Compound & Space group & System & Method & Remark & Result & experimental value \\
\hline
VTaGe & I4/mmm & - & r2SCAN meta-GGA & doubtful: the cell is unstable against strain in DFT & Hill-averaged shear modulus GH 35.44 GPa; Hill-averaged Young's modulus 99.38 GPa; single-crystal elastic constant C11 187.7 GPa; single-crystal elastic constant C12 184.8 GPa; single-crystal elastic constant C13 106.8 GPa; single-crystal elastic constant C33 365.8 GPa & - \\
seifertite (SiO₂) & Pbcn & - & DFT (PBEsol) & - & Hill-averaged shear modulus GH 220.4 GPa; Hill-averaged Young's modulus 534.3 GPa; VRH Poisson's ratio 0.212; polycrystalline longitudinal sound velocity 11.82 km s⁻¹; polycrystalline shear wave velocity 7.147 km s⁻¹ & SiO2 (P3121): longitudinal speed of sound 6.048 km/s (295 K, Voigt-Reuss-Hill average of measured elastic constants); SiO2 (amorphous): shear modulus 31.3 GPa (293 K), Young's modulus 73 GPa (bulk), Poisson's ratio 0.17 (glass), transverse speed of sound 3764 m/s (293 K, fused silica) \\
KSnP & P63mc & - & PET-MAD-S 1.6 (machine-learned potential) & - & Hill-averaged shear modulus GH 19.89 GPa; Hill-averaged Young's modulus 49.11 GPa; single-crystal elastic constant C11 62.60 GPa; single-crystal elastic constant C12 18.08 GPa; single-crystal elastic constant C13 17.63 GPa; single-crystal elastic constant C33 47.96 GPa & - \\
BeCd5S2Te4 & P3m1 & - & PET-OMat-S (machine-learned potential) & - & Hill-averaged shear modulus GH 13.17 GPa; Hill-averaged Young's modulus 35.69 GPa; single-crystal elastic constant C11 56.55 GPa; single-crystal elastic constant C12 31.07 GPa; single-crystal elastic constant C13 29.15 GPa; single-crystal elastic constant C33 80.56 GPa & - \\
SrCd2N2 & P-3m1 & - & vdW-DF3-opt2 & - & Hill-averaged shear modulus GH 51.09 GPa; Hill-averaged Young's modulus 129.7 GPa; single-crystal elastic constant C11 169.2 GPa; single-crystal elastic constant C12 55.68 GPa; single-crystal elastic constant C13 67.87 GPa; single-crystal elastic constant C33 127.9 GPa & - \\
Cs₂LiMnH₆ & P3̄m1 & - & DFT-LDA & - & Hill-averaged shear modulus GH 11.69 GPa; Hill-averaged Young's modulus 29.62 GPa; single-crystal elastic constant C11 39.84 GPa; single-crystal elastic constant C12 17.08 GPa; single-crystal elastic constant C13 3.04 GPa; single-crystal elastic constant C33 65.87 GPa & - \\
ordered GaCl₀.₅Br₂.₅ & Pm & - & PET-OMat-S+D3(BJ) (machine-learned potential) & - & Hill-averaged shear modulus GH 5.08 GPa; Hill-averaged Young's modulus 12.21 GPa; VRH Poisson's ratio 0.201 & - \\
LaY₄ & I4/m & - & PET-OMat-S (machine-learned potential) & - & Hill-averaged shear modulus GH 15.73 GPa; Hill-averaged Young's modulus 40.79 GPa; relative energy E_rel (reference: R3̄m structure) 8.71 meV/atom; VRH Poisson's ratio 0.297; polycrystalline longitudinal sound velocity 3.332 km s⁻¹; polycrystalline shear wave velocity 1.790 km s⁻¹ & - \\
WNi₄Al & F4̄3m & lattice parameters set to WMn₄Al values & r2SCAN meta-GGA & doubtful & Hill-averaged shear modulus GH 64.77 GPa; Hill-averaged Young's modulus 174.7 GPa; single-crystal elastic constant C11 274.0 GPa; single-crystal elastic constant C12 151.5 GPa; single-crystal elastic constant C44 67.23 GPa; maximum site-projected spin moment 0.292 Bohr magnetons & - \\
CdFeC₂O₆ & R3̄ & - & SevenNet-0 (machine-learned potential) & - & Hill-averaged shear modulus GH 27.71 GPa; Hill-averaged Young's modulus 75.19 GPa; single-crystal elastic constant C11 160.0 GPa; single-crystal elastic constant C12 91.58 GPa; single-crystal elastic constant C13 61.59 GPa; single-crystal elastic constant C33 90.66 GPa & - \\
ScAgZrSe₄ & Imma & - & PET-OMat-S (machine-learned potential) & - & Hill-averaged shear modulus GH 17.91 GPa; Hill-averaged Young's modulus 48.81 GPa; VRH Poisson's ratio 0.362; polycrystalline longitudinal sound velocity 4.004 km s⁻¹; polycrystalline shear wave velocity 1.861 km s⁻¹; Debye temperature derived from elastic moduli 211.5 K & - \\
NiPt2AgAl4 & Pmmm & - & MACE-MPA-0 (machine-learned potential) & doubtful: it relaxed to a cell whose proportions differ from the given one's by over 8% & Hill-averaged shear modulus GH 40.88 GPa; Hill-averaged Young's modulus 113.0 GPa; VRH Poisson's ratio 0.382; polycrystalline longitudinal sound velocity 4.706 km s⁻¹; polycrystalline shear wave velocity 2.059 km s⁻¹; Debye temperature derived from elastic moduli 285.1 K & - \\
CsPdO6Br & P312 & - & r2SCAN meta-GGA & - & Hill-averaged shear modulus GH 25.49 GPa; Hill-averaged Young's modulus 66.88 GPa; single-crystal elastic constant C11 156.1 GPa; single-crystal elastic constant C12 70.90 GPa; single-crystal elastic constant C13 19.95 GPa & - \\
Cs2ZrClBr5 & I4mm & - & r2SCAN meta-GGA & - & Hill-averaged shear modulus GH 6.31 GPa; Hill-averaged Young's modulus 15.98 GPa; single-crystal elastic constant C11 20.77 GPa; single-crystal elastic constant C12 5.13 GPa; single-crystal elastic constant C13 8.31 GPa & - \\
Ag12Al5In & P-62m & - & MACE-MPA-0 (machine-learned potential) & - & Hill-averaged shear modulus GH 28.85 GPa; Hill-averaged Young's modulus 77.81 GPa; single-crystal elastic constant C11 135.9 GPa; single-crystal elastic constant C12 71.06 GPa; single-crystal elastic constant C13 58.34 GPa; single-crystal elastic constant C33 125.0 GPa & - \\
Ti2Br5Cl & Amm2 & - & rVV10 & - & Hill-averaged shear modulus GH 10.34 GPa; Hill-averaged Young's modulus 25.95 GPa; VRH Poisson's ratio 0.254; density of electronic states g(E) within roughly 0.2 eV on either side of the Fermi level 0.799 states/eV per atom & - \\